Computed values

Within HSEsol, AsCa2I in R-3m (using the Ca2PI cell parameters) is found to have a calculated direct band gap of 2.323 eV.

Measurements on YZn (Pm-3m) at ambient pressure find a bulk modulus of 64.2 GPa (single crystal, from single-crystal elastic constants). Within GGA-PBEsol, CsCl-type YZn (at p = 1 GPa) is found to have a B_0 of 70 GPa.

PdNiGe in P4/nmm was studied in HSE06 hybrid DFT, where its DOS near E_F (about ±0.2 eV) equals 0.130 states/eV per atom.

Within r2SCAN meta-GGA, Hf2O7Pb3 in I4/mmm is found to have an effective mass of electrons of 0.42 m0.

ordered Al0.5Ga0.5Sb in P3m1 (3/3 SL) was studied in GGA-PBEsol, where its mean atomic volume equals 28.8 Å³/atom.

ordered CsVTe0.5S0.5Se2 in P1 was studied in rSCAN (remark: doubtful: it includes the strain energy of another functional's geometry), where its ΔE_f equals -0.95 eV/atom.

Within SOGGA, Nb2VMn3 in P4/mmm is found to have a DOS near E_F (about ±0.2 eV) of 0.368 states/eV per atom, a modulus of rigidity (Hill average) of 104.8 GPa, a VRH Young's modulus of 275.7 GPa, a C11 of 478.0 GPa, a C12 of 127.7 GPa and a C13 of 139.1 GPa.

Al2BP3 in Imm2 (+1.5% (001) biaxial strain) was studied in GGA-PBEsol, where its calculated bandgap energy equals 0.70 eV.

CHfSiSn in R3m was studied in GGA-PBEsol, where its ΔE_f equals 0.50 eV/atom.

Within GGA-PBEsol, Cd2RuTa3 in P4/mmm is found to have a DOS near E_F (about ±0.2 eV) of 0.841 states/eV per atom, a modulus of rigidity (Hill average) of 62.27 GPa, a VRH Young's modulus of 165.8 GPa, a C11 of 284.2 GPa, a C12 of 95.36 GPa and a C13 of 129.5 GPa.

TaCuGe in P4/nmm was studied in SevenNet-l3i5 (machine-learned potential), where its modulus of rigidity (Hill average) equals 39.40 GPa, its VRH Young's modulus equals 109.7 GPa, its C11 equals 198.9 GPa, its C12 equals 182.8 GPa, its C13 equals 121.4 GPa and its C33 equals 267.9 GPa.

Within HSE06 hybrid DFT, AuGaNi2 in P4/mmm ((001) biaxial strain, ε_∥ = +2.4%, ε_⊥ = 0) is found to have a calculated bandgap energy of 0.00 eV.